| Crystal | Space group | Case | measured | Functional | Remark | Result |
|---|---|---|---|---|---|---|
| Cu5Ni3 | P2/m | - | - | revPBE | - | formation energy 0.05 eV per atom |
| PbHgTe2 | P4/mmm | - | - | PBEsol+D3(BJ) | doubtful | density of states within about 0.2 eV of the Fermi level 0.506 states/eV per atom; mean Fermi velocity 5.035 10⁵ m/s |
| Al3PAs2 | I-4m2 | +3.6% [001] uniaxial strain | - | PET-OMat-S (machine-learned potential) | - | volume 22.9 Å³ per atom |
| PbSi2CGe2 | Imm2 | - | - | TPSS | - | volume 21.8 Å³ per atom |
| BiSbSTe2 | R3m | - | - | LDA (VWN) | - | theoretical band gap 0.48 eV |
| CoCu | P3m1 | - | - | AM05 | - | density of states within about 0.2 eV of the Fermi level 0.834 states/eV per atom; spin polarisation near the Fermi level -58.91 %; largest spin moment on one atom 1.648 μB |
| Ga2HfZrP4F2 | Imm2 | at 8 GPa | - | PBE0 | - | theoretical band gap 0.00 eV |
| ZnGeN2 (zinc germanium dinitride) | P21/c | - | ZnGeN2 (Pna21): band gap 3.2 eV (powder, diffuse reflectance at room temperature) | DFT (PBE) | - | theoretical band gap 1.49 eV |
| 27R-carborundum | - | - | SiC (F-43m): formation enthalpy -73.1 kJ/mol (give or take 0.033, at 298 K) | DFT (PBEsol) | - | formation energy -0.27 eV per atom |
| Ge5SiN8 | Pm | +2% uniaxial strain along [001], other dimensions held | - | MACE-MPA-0 (machine-learned potential) | - | energy relative to the unstrained cell 4.163 meV/atom; uniaxial stress, positive in tension 5.265 GPa |
| ordered Ga0.75Al0.25Sb | Cc | - | - | PET-OMAD-S (machine-learned potential) | - | volume 28.7 Å³ per atom |
| HfW2MoN4 | P-3m1 | +2.4% biaxial strain in the (11-20) plane, other dimensions held | - | PET-MAD-S 1.6 (machine-learned potential) | - | energy relative to the unstrained cell 27.47 meV/atom; mean in-plane stress, positive in tension 17.12 GPa |
| InB2N2Sb | P3m1 | at 6 GPa | - | r²SCAN+D3(BJ) | - | volume 11.5 Å³ per atom |
| NbLa3O7 | Cmcm | - | volume 15.01 Å³/atom (diffraction) | DFT (PBE) | - | volume 15.2 Å³ per atom |
| AlYLa2O6 | P3m1 | - | - | SevenNet-l3i5 (machine-learned potential) | - | lowest optical phonon at the zone centre (negative if imaginary) -204.6 cm⁻¹ |
| VTaC2 | P4/mmm | - | - | DFT (PBEsol) | - | density 10.60 g/cm³; mean distance to the nearest neighbour 2.150 Å; lattice constant a 3.053 Å; lattice constant c 4.301 Å; mean distance from the V site to its 6 nearest neighbours 2.156 Å |
| HfSSe | Cm | - | - | r2SCAN meta-GGA | doubtful: it includes the strain energy of another functional's geometry | formation energy -1.68 eV per atom |
| BiAlO3 | R-3c | - | - | DFT (PBE) | - | hole mass (harmonic mean over directions) 1.052 m_e |
| W3V2Zr | Cmmm | - | - | SevenNet-l3i5 (machine-learned potential) | - | shear modulus (Hill average) 45.53 GPa; Young's modulus (Hill average) 128.1 GPa |
| AlY2BN4 | Cm | at p = 7.5 GPa | - | r2SCAN meta-GGA | - | lattice constant a 10.82 Å; lattice constant b 3.316 Å; lattice constant c 6.143 Å; density 4.563 g/cm³; mean distance to the nearest neighbour 1.766 Å; shortest distance from Y to its first shell of neighbours 2.142 Å |
| Ruddlesden-Popper Sr2SnO4 | I4/mmm | +1.6% biaxial strain in the (110) plane, other dimensions held | - | r2SCAN meta-GGA | - | mean distance to the nearest neighbour 2.177 Å; shortest distance from Sn to its first shell of neighbours 2.048 Å; longest distance from Sn to its first shell of neighbours 2.084 Å |
| NaBiTi2O6 (BNT) | C2/m | biaxially strained by +2% in the (100) plane, cell otherwise fixed | - | r2SCAN meta-GGA | - | mean electron effective mass 1.60 electron masses |
| ordered VSe0.5S0.5 | P-6m2 | - | - | MACE-MPA-0 (machine-learned potential) | not the ground state; doubtful: it relaxed to a cell whose proportions differ from the given one's by over 8% | volume 14.7 Å³ per atom |
| MnHfO2S2 | Cmmm | at p = 16 GPa | - | DFT (PBE) | - | density of states within about 0.2 eV of the Fermi level 0.135 states/eV per atom; spin polarisation near the Fermi level 43.49 %; largest spin moment on one atom 2.666 μB |
| Ge3Si13 | Pm | -0.75% biaxial strain in the (001) plane | - | GFN1-xTB (tight binding) | doubtful: the gap is so narrow that the bands may be inverted | hole mass (harmonic mean over directions) 0.297 m_e |
| Sn4Ni3 | C2/m | -1.5% [001] uniaxial strain | unstrained Sn4Ni3 (C2/m): volume 17.86 Å³/atom (diffraction) | DFT (PBEsol) | - | volume 17.4 Å³ per atom |
| TiCrO3F2 | Cmcm | - | - | r2SCAN meta-GGA | - | net magnetic moment 0.29 μB per atom |
| zinc-blende Si0.5Ge0.5 | - | (110) in-plane biaxial strain of +1.2% | Si0.5Ge0.5 (diamond-type random alloy, Fd-3m): highest zone-centre phonon 490 cm⁻¹ (film, 300 K, Raman scattering) | DFT-LDA | without LO-TO splitting | highest zone-center phonon frequency 412 cm⁻¹ |
| Hf3SnO8 | C2/m | - | - | DFT (PBE) | - | density 8.528 g/cm³; mean distance to the nearest neighbour 2.092 Å; lattice constant a 9.710 Å; lattice constant b 6.460 Å; lattice constant c 4.856 Å; β of the conventional cell 90.35 ° |
| B1 lithium chloride | - | uniaxially strained by +2% along [111], zero transverse strain | unstrained LiCl (Fm-3m): band gap 9.4 eV | rSCAN | - | theoretical smallest direct gap 6.941 eV |
| antifluorite dilithium sulfide | - | - | - | PBE0@PBE | - | theoretical band gap 5.02 eV |
| ordered W0.5Mo0.5Te2 | - | ultrathin sheet, uniaxial strain εxx = +1.5%, x ∥ shortest lattice vector | - | DFT (PBE) | - | transverse strain in the plane -0.312 % |